PBE+D3(BJ) gives Sn2Mo2SSe7 (space group P3m1, No. 156) a mean atomic volume of 22 Å³/atom.
Experimentally, In (I4/mmm) has a C11 of 44.5 GPa (single crystal, 293 K), a C12 of 39.5 GPa (single crystal, 293 K), a C13 of 41.1 GPa (bct, single crystal, 300 K) and a C33 of 45.1 GPa (tetragonal, single crystal). DFT (LDA) predicts that face-centered tetragonal indium metal has an electronic density of states near the Fermi level (within about 0.2 eV) of 0.457 states/eV per atom, an average electron speed at the Fermi level of 14.63 10⁵ m/s, an elastic stiffness c11 of 52.57 GPa, an elastic stiffness c12 of 45.07 GPa, an elastic stiffness c13 of 46.67 GPa and an elastic stiffness c33 of 55.20 GPa.
DFT-PBE gives Cd2SSe (space group P3m1, No. 156) a mean atomic volume of 28 Å³/atom.
DFT-r2SCAN predicts that a sheet of Ti2SSe3 (on the lattice of Sn2SSe3) has an electron affinity (EA) of 5.4 eV.
In the lab, SiO2 (α) shows a formation enthalpy of -910.7 kJ/mol (single crystal, 298.15 K, calorimetry). DFT-r2SCAN predicts that high quartz (silicon(IV) oxide) has a formation enthalpy of -2.9 eV/atom.
PET-OMat-S (machine-learned potential) gives In4P2AsSb (space group I-42m) a VRH shear modulus G of 24.74 GPa, a VRH Young's modulus of 63.39 GPa, a highest zone-center phonon frequency of the computed cell of 293.3 cm⁻¹, an energy relative to the ordered Pmm2 structure of -0.617 meV/atom, a VRH Poisson's ratio of 0.281 and a Vickers hardness (empirical model) of 3.735 GPa.
PBE+D3(BJ) gives InGa3S4 (space group P3m1, No. 156) (remark: without LO-TO splitting) a highest phonon wavenumber at q = 0 (without LO–TO splitting) of 346 cm⁻¹.
DFT-r2SCAN predicts that Al7Ge2Si7 (space group P3m1, No. 156) has an electronic density of states near the Fermi level (within about 0.4 eV) of 0.294 states/eV per atom.
SCAN predicts that tungsten monocarbide (space group P63mc, No. 186) (fixed WN cell) (remark: doubtful) has an electronic density of states near the Fermi level (within about 0.2 eV) of 0.209 states/eV per atom.
SCAN predicts that Hg7SeSTe5 (space group Cm, No. 8) ((001)-plane biaxial strain: +1.5%) has a strain energy of 3.321 meV/atom and a mean biaxial stress (tension positive) of 1.081 GPa.
PBE+D3(BJ) predicts that zirconium chloride (space group P2/c, No. 13) (under uniaxial strain of -4.5% in the [010] direction) (remark: without LO-TO splitting) has a highest phonon wavenumber at q = 0 (without LO–TO splitting) of 397 cm⁻¹.
WC predicts that TlGaBi2 (space group P4/mmm, No. 123) (pressure: 6 GPa) (remark: doubtful) has an electronic density of states near the Fermi level (within about 0.2 eV) of 0.403 states/eV per atom.
In experiments on CuBr (F-43m), the formation enthalpy is -25.3 kcal/mol (298 K). SevenNet-0 (machine-learned potential) gives γ-copper monobromide (space group F-43m, No. 216) a formation enthalpy of -0.3 eV/atom.
WC gives W3Mo (space group Cmmm, No. 65) an electronic density of states near the Fermi level (within about 0.2 eV) of 0.500 states/eV per atom and an average electron speed at the Fermi level of 7.492 10⁵ m/s.
DFT (LDA) predicts that MgAl (space group Fd-3m, No. 227) (remark: doubtful: it includes the strain energy of another functional's geometry) has an energy relative to the ordered R-3m structure of 11.81 meV/atom.
DFT-PBE gives a nanosheet of niobium(IV) selenide a WF of 4.9 eV.
DFT-r2SCAN gives Fe7Ru (space group Im-3m) a mean atomic volume of 12 Å³/atom.
DFT-PBEsol predicts that V2SeS (space group Imm2, No. 44) has an electronic density of states near the Fermi level (within about 0.2 eV) of 0.812 states/eV per atom and an average electron speed at the Fermi level of 3.141 10⁵ m/s.
DFT-PBEsol gives YInN2 (space group R-3m) (on the lattice of ScInN2) (remark: without LO-TO splitting) a highest phonon wavenumber at q = 0 (without LO–TO splitting) of 636 cm⁻¹.
Experiment gives PtAl2 (Fm-3m) a volume of 17.20 Å³/atom (diffraction). DFT-PBEsol predicts that platinum dialuminide (space group P4/mmm, No. 123) has a mean atomic volume of 17 Å³/atom.
SevenNet-l3i5 (machine-learned potential) gives Si3GeO8 (space group C2, No. 5) a mean atomic volume of 15 Å³/atom.
DFT-r2SCAN gives TiRuO4 (space group P-421m, No. 113) (under uniaxial strain of -1% in the [001] direction) an electronic density of states near the Fermi level (within about 0.4 eV) of 0.466 states/eV per atom.
DFT-PBEsol predicts that MoMn2Si (space group Fm-3m, No. 225) has a calculated band gap E_g of 0.0 eV.
PET-OMat-S (machine-learned potential) predicts that Be2ZnF6 (space group C222, No. 21) ((001)-plane biaxial strain: +0.8%) has a mean atomic volume of 16 Å³/atom.
PET-MAD-S 1.6 (machine-learned potential) predicts that Mg2CdZnSe4 (space group Pm, No. 6) has a formation enthalpy of -1.1 eV/atom.
DFT-r2SCAN gives Ge5Si11 (space group Pm, No. 6) an effective mass of electrons of 0.27 m_e.
DFT-PBE predicts that MoReMnB2 (space group Pnnm, No. 58) has a formation enthalpy of -0.3 eV/atom.
WC gives BVGe2 (space group R3m) (remark: not the ground state) an electronic density of states near the Fermi level (within about 0.2 eV) of 0.731 states/eV per atom, an average electron speed at the Fermi level of 3.129 10⁵ m/s, a spin polarization near the Fermi level of 30.52 % and a max. atomic spin moment m_s of 3.026 Bohr magnetons.
r2SCAN+rVV10 predicts that VSeTe (space group P-6m2, No. 187) has a magnetic moment per atom of 0.3 μB per atom.
DFT-PBEsol predicts that Ca3Hf3Pb2C2 (space group P-4m2, No. 115) (fixed Ca3Hf3Sn2C2 cell) has an electronic density of states near the Fermi level (within about 0.2 eV) of 0.514 states/eV per atom.
SevenNet-0 (machine-learned potential) gives tetrataenite (NiFe) (under uniaxial strain of +0.8% in the [001] direction) a strain energy of 0.336 meV/atom and an applied uniaxial stress (σ > 0 for tension) of 1.175 GPa.
PET-OMat-S (machine-learned potential) predicts that MoSiC2 (space group P63mc, No. 186) has a formation enthalpy of 0.3 eV/atom.